{"formula": "dicopper tin trisulfide", "sg": "P-3m1", "xc": "GGA-PBEsol", "average volume per atom [A^3/atom]": 16.3, "expt.": "Cu2SnS3 (Cc): volume 20.11 Å³/atom (diffraction)"}
{"formula": "PuTl3", "sg": "Pm-3m", "xc": "r²SCAN", "average volume per atom [A^3/atom]": 27.0}
{"formula": "B2O6PbSn", "sg": "R-3", "xc": "LAK", "average volume per atom [A^3/atom]": 12.3}
{"formula": "AlHf5Hg4", "sg": "P4/mmm", "xc": "DFT-LDA", "average volume per atom [A^3/atom]": 19.1}
{"formula": "As2CV2", "sg": "R-3m", "xc": "r²SCAN+D3(BJ)", "average volume per atom [A^3/atom]": 14.6}
{"formula": "Cd2CoSn", "sg": "P63/mmc", "xc": "r²SCAN", "average volume per atom [A^3/atom]": 18.8}
{"formula": "Cl5Cs2Tl", "sg": "I4mm", "xc": "GGA-PBEsol", "average volume per atom [A^3/atom]": 35.4, "expt.": "Cl5Cs2Tl (Pnma): volume 32.49 Å³/atom (diffraction)"}
{"formula": "Ag2GeNiSe4", "sg": "I-4", "case": "opposite spins on successive (110) layers", "xc": "HSE", "remark": "doubtful", "average volume per atom [A^3/atom]": 24.7}
{"formula": "Cu2HgS4Ti", "sg": "I-42m", "case": "[100] axis strained uniaxially by +0.75%", "xc": "WC", "average volume per atom [A^3/atom]": 19.9}
{"formula": "S4Te2Ti3", "sg": "C2/m", "xc": "r²SCAN+D3(BJ)", "average volume per atom [A^3/atom]": 22.9}
{"formula": "ordered BaSn0.25Ge0.75O3", "sg": "P1", "case": "-2% equibiaxial strain in (001)", "xc": "HSE", "average volume per atom [A^3/atom]": 17.1}
{"formula": "C36H22Br3N10", "sg": "P-1", "xc": "HSE06+D3(BJ)", "average volume per atom [A^3/atom]": 12.0, "expt.": "volume 12.88 Å³/atom (293 K, diffraction)"}
{"formula": "indium antimonide", "sg": "P-6m2", "xc": "GGA-PBEsol", "average volume per atom [A^3/atom]": 26.0, "expt.": "InSb (F-43m): volume 33.98 Å³/atom (diffraction)"}
{"formula": "B8 barium oxide", "case": "-1.6% equibiaxial strain in (11-20)", "xc": "DFT-LDA", "average volume per atom [A^3/atom]": 19.2}
{"formula": "Ni2PtSe3Te3", "sg": "R3", "xc": "rev-vdW-DF2", "average volume per atom [A^3/atom]": 21.0}
{"formula": "AsF5Fr2O", "sg": "I4mm", "case": "at a pressure of 3 GPa", "xc": "HSE", "average volume per atom [A^3/atom]": 19.7}